DFT results

* Ag2CdSiSe3S (#8): ensemble Monte Carlo (on r2SCAN's valleys corrected by HSE06) average electron velocity over the first 50 nm at 100 kV/cm 2.99 10⁷ cm/s, electron drift velocity under an applied field of 100 kV/cm 0.95 10⁷ cm/s
* (041) Y3Ni2Ge3 surface (#63), nonmagnetic calculation: r2SCAN surface energy per unit area 1.19 J/m²
* La3HgO (#74): r2SCAN bulk modulus K 69 GPa
* VMo2O6 (#136): HSE06 largest site-resolved magnetic moment 1.44 μB, saturation magnetic polarisation J_s 0.00 T, energetic preference for ferromagnetism over the lowest-lying alternative ordering -11 meV per magnetic atom
* MgHg2Te3 (#44), temperature: 300: Boltzmann equation in r2SCAN+rVV10 r²SCAN+rVV10 κ_l,avg at room temperature 0.63 W/m-K, 300 K lattice thermal conductivity (LTC) in the lowest-κ direction from r2SCAN Boltzmann transport calculations 0.49 W/m-K, highest-to-lowest directional ratio of lattice thermal conductivity κ_l at room temperature obtained by solving the BTE with r2SCAN force constants 1.51, average phonon linewidth-to-frequency ratio at room temperature from the Boltzmann transport equation with r2SCAN 7.30 %, fractional contribution of intermode tunnelling to κ_ph at room temperature from the phonon Boltzmann equation in r2SCAN 14.00 %
* Mn6AlGe (P4/mmm): r2SCAN+DMFT at 600 K with a fixed double counting, paramagnetic, with an assumed rate for phonons ρ(T = 600 K) calculated within DMFT 182 uOhm cm, DMFT Seebeck coefficient at 600 K 3.8 μV K⁻¹
* InAsSe (C2/m): vdW-DF-cx calculated density 5.86 g/cc, E_compound − E_competing phases 63 meV/atom, DOS(E_F) 0.10 per eV per atom
* SnV4O12 (#2): r2SCAN high-frequency relative permittivity 4.24, frequency of the lowest Γ-point optical mode 97 cm⁻¹, maximum phonon frequency ω_max at Γ (with NAC) 1096 cm⁻¹
* CuIn5Se4S4 (P-42m): derived from AMSET without the carriers' screening of phonons (r2SCAN's bands fitted to HSE06's, with spin-orbit coupling), and from the phonons' Boltzmann equation (r2SCAN) maximum n-type thermoelectric figure of merit at 600 K (κ_L scaled from 300 K) 0.12
* TiNbC2 (#166): linear response in r2SCAN e-ph coupling parameter λ from the r²SCAN meta-GGA 0.57
* tetradymite-type Sb2Te2Se: rev-vdW-DF2 enthalpy of formation -0.18 eV/atom
* ZnIn2SnO6 (#73), temperature: 300: HSE06 lattice thermal conductivity along the c axis at room temperature (BTE, HSE06) 5.34 W/m-K
* AcGaN (#166): r2SCAN+rVV10 magnetization M 0.00 μB per atom
* (010) LiBiSnTe3 surface (#44): r2SCAN+rVV10 surface energy per unit area 0.33 J/m²
* Zr6FeBi2 (#189): r2SCAN G 50 GPa, E-modulus 128 GPa
* La3Au2N (Cmcm): r2SCAN+rVV10, for the best-conducting or the mean polarisation (remark: above a zero of ε1 at 2.23 eV that is too damped to count) lowest plasmon energy ħω_p (highest-conductivity or averaged polarization) 11.76 eV
* Ta2MoSeS5 (#8): Ziman's formula (on r2SCAN's electron-phonon coupling, with PBEsol's spin-orbit correction) phonon-limited TCR at room temperature (r2SCAN, including any SOC correction) 0.353 % per K
* K2BaSnTe4 (P21212), no spin: HSE06 computed electronic band gap 1.72 eV
* (001) Ag2HgSnTe3S surface (#8): r2SCAN+rVV10 (remark: may be polar) surface energy per unit area 0.65 J/m²
* K2Pb2O3 (#199): r2SCAN phonon thermal conductivity κ_ph in the direction where it is highest, from the Boltzmann equation with r2SCAN at room temperature 1.12 W/m-K
* (001) Ba6PtAg surface (#5): r2SCAN work function 2.39 eV
* pyrochlore lanthanum stannate: HSEsol magnetization M 0.00 μB per atom
* Cu3AsSe3S (#8): r2SCAN calculated density 5.40 g/cc, E_compound − E_competing phases 13 meV/atom, cohesive energy (E_coh) 3.35 eV/atom, DOS(E_F) 0.20 per eV per atom
* MgGaTi(PO4)3 (R3c): r2SCAN+U, Reuss's bound at 300 K B_Reuss at room temperature at the r2SCAN+U level 137.6 GPa
* Sr4CoSbO8 (Cmmm): r2SCAN+U+rVV10 bulk modulus K 122 GPa
* CuIn3P2Se2 (#115): r2SCAN volume 25.1 Å3/atom
* Lu3Fe7Co2 (R-3m), (01-18) surface: r2SCAN work function 3.78 eV
* LaMo5O8 (#14): PBEsol (remark: the magnetic order is undecided) magnetization M 0.00 μB per atom
* Nb3AlC2 (P63/mmc), (0001) surface: r2SCAN+rVV10 surface energy per unit area 2.67 J/m²
* GePN3 (#4): HSE06 magnetization M 0.00 μB per atom
* PbFCl-type barium fluorobromide: HSE06 computed E_g (direct) 6.09 eV; vs observed: optical gap = 7.6 eV (excitation spectrum threshold)
* Sc6Te2Se (C2/m): r2SCAN magnetization M 0.00 μB per atom